Computed values

* TaNb2P3 (I4/mmm, no. 139): DFT-r2SCAN volume 16.2 Å³/atom
* cubic LuH2: TPSS volume 9.4 Å³/atom [measured: volume 10.62 Å³/atom (diffraction)]
* BiMn2ScO6 (R3, no. 146), -0.8% (0001) biaxial strain: LDA+U volume 11.2 Å³/atom
* MgCdZnO3 (P-3m1, no. 164), +2% (11-20) biaxial strain: DFT-PBEsol volume 10.9 Å³/atom
* La3Pb (Pm-3m, no. 221): DFT-PBEsol volume 30.9 Å³/atom
* NiSi (Pmmn, no. 59): DFT-PBEsol volume 11.3 Å³/atom [measured: NiSi (Pnma): volume 12.15 Å³/atom (diffraction)]
* ordered RbO3I0.5Br0.5 (R3m, no. 160), +0.5% (10-10) biaxial strain: DFT-r2SCAN volume 18.6 Å³/atom
* CuSb4AlTe8 (C2/m), -2% uniaxial strain along [010]: DFT (LDA) volume 27.7 Å³/atom
* SnGe3Si2N8 (Pm), +3.6% biaxial strain in the (001) plane: SevenNet-l3i5 (machine-learned potential) volume 13.2 Å³/atom
* CaGa2S4 (Cccm), -0.75% uniaxial strain along [100]: PET-OMAD-S (machine-learned potential) volume 21.3 Å³/atom [measured: unstrained CaGa2S4 (P21/c): volume 22.55 Å³/atom (270 K, diffraction)]
* ZrTiN2 (P-6m2), +1.5% biaxial strain in the (0001) plane: SCAN volume 11.1 Å³/atom
* ordered Sn2HgSe1.5Te1.5 (P2/m, no. 10), at p = 4 GPa: PET-OMat-S (machine-learned potential) volume 27.2 Å³/atom
* MnFePtNi (Pmm2, no. 25): DFT-PBE (remark: doubtful) volume 13.2 Å³/atom
* ScNbGa2 (Pmmm, no. 47): DFT (LDA) volume 16.4 Å³/atom
* GePb6C7 (R3m): optB88-vdW volume 18.8 Å³/atom
* AuAg2In (P3m1), -2.4% biaxial strain in the (11-20) plane: PET-OMat-S (machine-learned potential) volume 19.8 Å³/atom
* Li2PdIn (F-43m, no. 216): DFT-PBE volume 16.4 Å³/atom
* ZrNbC2 (R-3m): DFT-PBEsol volume 11.8 Å³/atom
* MoAl2 (Cmmm): DFT-r2SCAN volume 15.0 Å³/atom
* AuTe2I (Pmma, no. 51): DFT-r2SCAN volume 32.0 Å³/atom [measured: volume 30.24 Å³/atom (diffraction)]
* alpha-rhombohedral B: DFT-r2SCAN volume 7.2 Å³/atom [measured: volume 7.32 Å³/atom (diffraction)]
* Co3NiSi8 (C2/m, no. 12), +1% axial strain in the [010] direction: DFT-r2SCAN volume 12.6 Å³/atom
* Hf4CN3 (Cmmm, no. 65), +0.75% axial strain in the [010] direction: DFT-PBEsol volume 11.6 Å³/atom
* GdGa3O6 (Cm, no. 8): MACE-MPA-0 (machine-learned potential) volume 12.6 Å³/atom
* MgAl2CSi (P3m1, no. 156), at p = 3 GPa: DFT-PBEsol volume 14.6 Å³/atom
* Cd2OTe (P3m1, no. 156), at p = 4 GPa: DFT-PBE volume 23.6 Å³/atom
* Sr3ZrHfTiO9 (Amm2, no. 38), +0.75% (100) biaxial strain: PET-OMAD-S (machine-learned potential) volume 13.4 Å³/atom
* Ti5NbC3N3 (Cm, no. 8): GFN1-xTB (tight binding) volume 9.0 Å³/atom
* ordered Zr0.5Hf0.5Si (Pmmm, no. 47): r²SCAN+rVV10 volume 17.8 Å³/atom
* Sn2SiGe3 (P3m1): DFT-PBEsol volume 26.1 Å³/atom
* NiAs-type MoN (P63/mmc, no. 194): DFT-PBEsol volume 9.8 Å³/atom [measured: MoN (P63mc): volume 10.01 Å³/atom (diffraction)]
* HgGa2S4 (P-42m, no. 111): DFT-r2SCAN volume 22.9 Å³/atom [measured: HgGa2S4 (I-4): volume 22.21 Å³/atom (diffraction)]